r2SCAN gives Ga$_3$B$_3$As$_4$Bi$_2$ (space group P3m1) (uniaxial strain ε = +4.5% along [11$\bar{2}$0]) a unit-cell parameter a of 3.879 Å, a lattice constant c of 18.96 Å, a crystallographic density D$_x$ of 6.274 g cm⁻³, a mean nearest-neighbor separation of 2.268 Å, a minimum distance from Ga to its nearest neighbors of 2.408 Å and a mean strain normal to the load axis of -0.880 %.
r2SCAN gives Zn$_2$Pb$_2$SeTe$_3$ (space group P$\bar{4}$m2) (at 6 gigapascals) a unit-cell parameter a of 4.087 Å, a lattice constant c of 14.45 Å, a crystallographic density D$_x$ of 6.928 g cm⁻³, a mean nearest-neighbor separation of 2.670 Å, a minimum distance from Te to its nearest neighbors of 2.554 Å and a longest Te–neighbour distance in the first coordination sphere of 2.997 Å.
r2SCAN predicts that YGa (space group Cmcm) (+1% uniaxial strain along [100]) has a unit-cell parameter a of 4.382 Å, a unit-cell parameter b of 10.83 Å, a lattice constant c of 4.051 Å, a crystallographic density D$_x$ of 5.484 g cm⁻³, a mean nearest-neighbor separation of 2.830 Å and a minimum distance from Ga to its nearest neighbors of 2.599 Å. In the lab, YGa (Cmcm) shows a = 4.302, b = 10.86, c = 4.073 Å (diffraction, on the paper's own axes).
HSE06+D3 predicts that C$_6$H$_8$O$_4$ (space group P1) has a unit-cell parameter a of 4.436 Å, a unit-cell parameter b of 4.624 Å, a lattice constant c of 8.106 Å, a crystallographic density D$_x$ of 1.523 g cm⁻³, a mean nearest-neighbor separation of 1.093 Å and a minimum distance from O to its nearest neighbors of 0.975 Å. When C6H8O4 (P1) is measured, a = 4.558, b = 4.747, c = 8.15 Å (293 K, X-ray diffraction, on the paper's own axes).
r²SCAN+D3(BJ) gives C$_7$H$_5$Br$_2$NO$_2$ (space group P$\bar{1}$) (uniaxial strain ε = +3% along [001]) a unit-cell parameter a of 4.188 Å, a unit-cell parameter b of 8.671 Å, a lattice constant c of 12.05 Å, a crystallographic density D$_x$ of 2.380 g cm⁻³, a mean nearest-neighbor separation of 1.238 Å and a minimum distance from Br to its nearest neighbors of 1.891 Å. In experiments on C7H5Br2NO2 (P-1), a = 4.259, b = 8.674, c = 12.083 Å (single crystal, 293 K, single-crystal X-ray diffraction, on the paper's own axes).
r2SCAN predicts that Ta$_2$CuLaO$_7$Cl (space group P4/mmm) has a unit-cell parameter a of 3.872 Å, a lattice constant c of 11.77 Å, a crystallographic density D$_x$ of 6.702 g cm⁻³ and a mean nearest-neighbor separation of 2.049 Å.
HSE06 gives Al$_2$Cd$_2$SiGeO$_8$F$_2$ (space group C2) (uniaxial strain ε = -2.4% along [010]) a unit-cell parameter a of 6.506 Å, a unit-cell parameter b of 8.393 Å, a lattice constant c of 7.101 Å, a crystallographic density D$_x$ of 5.192 g cm⁻³, a mean nearest-neighbor separation of 1.802 Å and a minimum distance from Al to its nearest neighbors of 1.840 Å.
HSE06+D3 predicts that molybdenum(IV) selenide (MoSe$_2$) (space group P$\bar{6}$m2) (at 1 gigapascals) has a unit-cell parameter a of 3.252 Å, a lattice constant c of 19.83 Å, a crystallographic density D$_x$ of 6.966 g cm⁻³, a mean nearest-neighbor separation of 2.502 Å, a minimum distance from Mo to its nearest neighbors of 2.502 Å and a longest Mo–neighbour distance in the first coordination sphere of 2.502 Å. Experiment gives MoSe2 (hexagonal, P63/mmc) at ambient pressure a density of 6.9 g/cm³ (298 K).
PBEsol gives Fe$_2$VC (space group Pna2$_1$) (uniaxial strain ε = -2.25% along [100]) a unit-cell parameter a of 4.899 Å, a unit-cell parameter b of 4.498 Å, a lattice constant c of 6.679 Å, a crystallographic density D$_x$ of 7.883 g cm⁻³, a mean nearest-neighbor separation of 1.965 Å and a minimum distance from C to its nearest neighbors of 1.914 Å.
r2SCAN gives Pt4CuZn3 (space group I4/mmm) (-3% biaxial strain in the (110) plane) a unit-cell parameter a of 4.025 Å, a lattice constant c of 13.49 Å, a crystallographic density D$_x$ of 15.84 g cm⁻³, a mean nearest-neighbor separation of 2.623 Å, a minimum distance from Pt to its nearest neighbors of 2.623 Å and a longest Pt–neighbour distance in the first coordination sphere of 2.935 Å.
r2SCAN predicts that Ba4ZnAg2Al (space group Pmm2) (Pmm2 order with 0% unlike pairs) has a unit-cell parameter a of 4.773 Å, a unit-cell parameter b of 5.051 Å, a lattice constant c of 12.12 Å, a crystallographic density D$_x$ of 4.870 g cm⁻³ and a mean nearest-neighbor separation of 3.115 Å.
r2SCAN gives ZnCuAgY$_3$Mg$_3$ (space group P$\bar{6}$) a unit-cell parameter a of 7.498 Å, a lattice constant c of 4.159 Å, a crystallographic density D$_x$ of 4.727 g cm⁻³ and a mean nearest-neighbor separation of 2.887 Å.